Computed values

LiLu4InS8 (F-43m)
functional: PBE+rVV10L
volume: 23.6 Å³/atom

In$_{3}$Ga$_{2}$AlN$_{6}$ (Cm)
functional: DFT (PBE)
volume: 13.6 Å³/atom

CsLaCl4 (R-3m), at 6 GPa
functional: WC
volume: 27.8 Å³/atom

RuCoNiSi6 (P3m1)
functional: vdW-DF-C09
volume: 13.7 Å³/atom

Na2Mg3Te4 (P-43m)
functional: WC
volume: 33.8 Å³/atom

Cd$_{3}$SSe$_{2}$ (I$\bar{4}$m2)
functional: DFT (r2SCAN)
volume: 27.7 Å³/atom

NbVC (P3m1)
functional: vdW-DF-cx
volume: 12.4 Å³/atom

wurtzite InN (P63mc), +2% biaxial strain in the (10-10) plane
functional: PBE+D3
volume: 16.1 Å³/atom
lab value: unstrained InN (P63mc): volume = 15.39 Å³/atom (diffraction)

ScInN2 (P3m1)
functional: MS2
volume: 14.9 Å³/atom

chalcopyrite silver gallium sulfide
functional: vdW-DF2
volume: 24.5 Å³/atom
lab value: volume = 21.30 Å³/atom (diffraction)

BaLaFeTiO$_{6}$ (F$\bar{4}$3m)
functional: DFT (r2SCAN)
volume: 12.4 Å³/atom

Al$_{2}$NP (R3m), +1% [1$\bar{1}$00] uniaxial strain
functional: DFT (PBEsol)
volume: 15.0 Å³/atom

Ni$_{3}$Au$_{3}$Sn$_{2}$ (Pm), (001) in-plane biaxial strain of +0.5%
functional: DFT (PBEsol)
volume: 15.4 Å³/atom

PdNi3Si8 (Cmmm)
functional: MACE-MPA-0 (machine-learned potential)
volume: 14.3 Å³/atom

In$_{8}$N$_{5}$Sb$_{3}$ (Pm)
functional: PET-MAD-S 1.6 (machine-learned potential)
volume: 22.8 Å³/atom

Zn2SnO4 (Pbam), +1% biaxial strain in the (001) plane
functional: PET-OMAD-S (machine-learned potential)
volume: 11.7 Å³/atom